DFT results

Compound & Space group & Case & Theory & Remark & Result & measured \\
\hline
CIN & R3m & - & r²SCAN+D3(BJ) & - & direction-averaged hole mass m$_{h}$ (harmonic mean) 2.349 m_0 & - \\
platinum dioxide & Pa-3 & -1.2% biaxial strain in the (111) plane & DFT-r2SCAN & - & a-axis length 4.907 Å; D$_{calc}$ 12.77 g cm⁻³; mean nearest-neighbour distance 2.000 Å; shortest O nearest-neighbour distance 1.993 Å; maximum distance from O to its first-shell neighbors 2.017 Å; strain perpendicular to the (111) plane 0.823 % & unstrained PtO2 (P-3m1): density 10.2 g/cm³ \\
chromium nitride & I4/mmm & +2% biaxial strain in the (110) plane & DFT-r2SCAN & - & magnetic moment 0.00 μ_B/atom & - \\
ScInAl2N4 & P4/mmm & - & DFT-PBEsol & - & C$_{33}$ 374.3 GPa; C$_{44}$ 187.7 GPa; Poisson's ratio (Voigt–Reuss–Hill average) 0.220; v$_{L}$ (polycrystal) 8.821 km/s; transverse wave speed c$_{T}$ in a polycrystalline solid 5.287 km/s; Debye temperature from elastic constants 798.7 K & - \\
Al$_{3}$Ba$_{2}$InO$_{8}$ & P3 & - & MACE-MPA-0 (machine-learned potential) & - & V/N 16.5 A^3/atom & - \\
ClLuO$_{4}$Sb$_{2}$ & P4/mmm & - & SevenNet-l3i5 (machine-learned potential) & - & frequency of the lowest Γ-point optical mode (negative values denote imaginary frequencies) 64.02 1/cm & - \\
MgSn5O6 & P4mm & +2% biaxial strain in the (001) plane, other dimensions held & rev-vdW-DF2 & - & direction-averaged hole mass m$_{h}$ (harmonic mean) 1.484 m_0; ΔE vs. the undeformed cell 6.930 meV atom⁻¹; average in-plane normal stress (+ tensile, − compressive) 3.248 GPa & - \\
lead nickelate & Pm-3m & - & DFT-PBEsol & - & DOS near E$_{F}$ (about ±0.2 eV) 0.590 states/eV per atom; modulus of rigidity (Hill average) 82.20 GPa; Young's modulus (Voigt–Reuss–Hill average) 214.5 GPa; C$_{11}$ 302.4 GPa; C$_{12}$ 122.9 GPa; C$_{44}$ 77.52 GPa & - \\
strontium zinc oxide & R-3m & +2% biaxial strain in the (10-10) plane & DFT-r2SCAN & - & theoretical minimum vertical band gap 3.216 eV & SrZnO2 (Pnma): band gap 3.95 eV (nanostructure, optical absorption edge) \\
VCrB2 & C2/m & - & DFT-r2SCAN & - & a-axis length 7.901 Å; unit-cell parameter b 2.970 Å; c-axis lattice parameter 5.858 Å; D$_{calc}$ 6.019 g cm⁻³; mean nearest-neighbour distance 1.976 Å & - \\
Ge$_{3}$Se$_{4}$ & Pbam & - & MACE-MPA-0 (machine-learned potential) & - & V/N 25.7 A^3/atom & - \\
nitrogen & P6$_{3}$/mmc & - & DFT (LDA) & - & theoretical E$_{gap}$ 6.20 eV & N2 (Pa-3): optical gap 8.5 eV (film, 6 K, VUV absorption) \\
FeB-type manganese monoboride & - & +1.5% uniaxial strain along [010] & DFT-r2SCAN & - & DOS near E$_{F}$ (about ±0.2 eV) 0.207 states/eV per atom; near-E$_{F}$ spin polarization -1.81 %; maximum local spin moment 2.165 μB & - \\
Sc2FeAl4Sn2 & I4/mmm & - & SevenNet-l3i5 (machine-learned potential) & - & V/N 19.2 A^3/atom & - \\
Ba$_{2}$FeO$_{6}$Ru & Fm-3m & - & DFT-r2SCAN & doubtful & V/N 13.0 A^3/atom & - \\
Sc2HfZr3Zn6 & I4mm & +2% biaxial strain in the (001) plane & HISS & - & theoretical E$_{gap}$ 0.00 eV & - \\
Nb$_{2}$Se$_{8}$VW & Pmm2 & - & OFR2 & doubtful & near-E$_{F}$ spin polarization -14.44 % & - \\
TaCo4Au & F-43m & spins ferromagnetic & DFT-PBEsol & - & ΔH$_{f}$ -0.13 eV/atom & - \\
BaCr$_{2}$O$_{5}$ & Pmmn & - & r²SCAN+rVV10 & - & magnetic moment 0.00 μ_B/atom & - \\
Br$_{4}$Li$_{2}$Mg & Cmmm & - & SevenNet-0 (machine-learned potential) & - & V/N 24.3 A^3/atom & - \\
AlCo$_{8}$Fe$_{4}$Si$_{3}$ & Pm-3m & +3% biaxial strain in the (001) plane, other dimensions held & DFT-r2SCAN & - & DOS near E$_{F}$ (about ±0.4 eV) 0.212 states/eV per atom; near-E$_{F}$ spin polarization 54.22 %; maximum local spin moment 3.084 μB & - \\
AgBiCsRb & Ama2 & - & PET-MAD-S 1.6 (machine-learned potential) & - & modulus of rigidity (Hill average) 6.05 GPa; Young's modulus (Voigt–Reuss–Hill average) 16.01 GPa; energy difference ΔE with respect to the P21/m phase 5.88 meV atom⁻¹; Poisson's ratio (Voigt–Reuss–Hill average) 0.323; v$_{L}$ (polycrystal) 2.087 km/s; transverse wave speed c$_{T}$ in a polycrystalline solid 1.068 km/s & - \\
FeP$_{2}$RuSr & I-4m2 & - & DFT-r2SCAN & - & V/N 17.5 A^3/atom & - \\
ferrocene (C$_{10}$H$_{10}$Fe) & P2$_{1}$/c & at 2 GPa & HSE06+D3 & - & a-axis length 5.475 Å; unit-cell parameter b 7.831 Å; c-axis lattice parameter 9.531 Å; D$_{calc}$ 1.824 g cm⁻³; mean nearest-neighbour distance 1.122 Å; shortest Fe nearest-neighbour distance 2.033 Å & - \\